DFT results

cadmium aluminum selenide (Fd-3m), As dopant on a Se site, 12.5% As; LDA; theoretical widest gap in the density of states around EF: 0.768 eV; theoretical energy gap between occupied and unoccupied states: 0.000 eV; vs experiment: undoped CdAl2Se4 (I-4): band gap = 3.08 eV (13 K, optical energy gap)
SnGeO4 (Pmn21); HSE06@PBE; theoretical widest gap in the density of states around EF: 2.492 eV; theoretical energy gap between occupied and unoccupied states: 2.492 eV
Mg2GaAl3O8 (P1), neutral Ga on the Al site (site 2 of 3), 28-atom cell; HSE06@PBE; theoretical widest gap in the density of states around EF: 5.089 eV; theoretical energy gap between occupied and unoccupied states: 5.089 eV
cubic barium zirconium oxide, vanadium dopant on a Zr site, 1 in 8; PBE; theoretical widest gap in the density of states around EF: 1.461 eV; theoretical energy gap between occupied and unoccupied states: 0.319 eV; vs experiment: undoped BaZrO3 (Pm-3m): band gap = 5.02 eV (powder, diffuse reflectance)